DFT results

compound & space group & method & result & experimental value \\
\hline
CsCuAu2Te2 & Cccm & DFT-r2SCAN & heat of formation -0.4 eV per atom & - \\
Cs2Sn5Br12 & Cmmm & r2SCAN+rVV10 & magnetization M 0.0 μ_B/atom & - \\
Li6TiO5 & I4mm & DFT-r2SCAN & heat of formation -2.4 eV per atom & - \\
KFeBr3 & Pnma & DFT-r2SCAN & heat of formation -1.2 eV per atom & - \\
NiRhF7 & P-1 & r2SCAN+U & heat of formation -1.8 eV per atom & - \\
marcasite-type RuSb2 & - & DFT-r2SCAN & calculated smallest valence-to-conduction band separation at the same k-point 0.60 eV & smallest direct gap = 0.79 eV (orthorhombic marcasite-type, single crystal, along c, infrared reflectivity) \\
KAgF3 & I4/mcm & DFT-r2SCAN & mean atomic volume 16 A^3/atom & KAgF3 (Cmmm): volume = 16.10 Å³/atom (diffraction) \\
Mg3Ni2Ga2O8 & C2/m & r2SCAN+U & volumetric mass density 5.24 g/cm3 & - \\
Hg2O & P6122 & r2SCAN+rVV10 & mean atomic volume 19 A^3/atom & - \\
TlMn2CrO6 & Cmcm & r2SCAN+rVV10 & volumetric mass density 5.52 g/cm3; energy relative to the most stable decomposition products 8 meV per atom; cohesive energy 5.01 eV per atom & - \\
Bi2SCl & R-3m & DFT-HSE06 & calculated band gap 0.0 eV & - \\
CaMn2O4 & Pbcm & r2SCAN+U+rVV10 & heat of formation -2.5 eV per atom & - \\
La2NiOsI & P-6m2 & DFT-r2SCAN & maximum on-site magnetic moment 0.05 μ_B; magnetization 0.04 T; unsigned degree of spin polarisation at EF 23 %; lowest energy among non-FM spin configurations, referenced to FM 2 meV per magnetic atom & - \\
KCrCl3 & P212121 & r2SCAN+U & heat of formation -1.7 eV per atom & KCrCl3 (phase not stated): formation enthalpy = -203.7 kcal/mol \\
CsBi2Br7 & P-1 & HSEsol & calculated smallest valence-to-conduction band separation at the same k-point 3.34 eV; calculated fundamental gap including spin–orbit effects 2.69 eV; volumetric mass density 4.97 g/cm3; energy relative to the most stable decomposition products 6 meV per atom & - \\
Ni3PtH & Pm-3m & DFT-r2SCAN & bulk modulus 221 GPa & - \\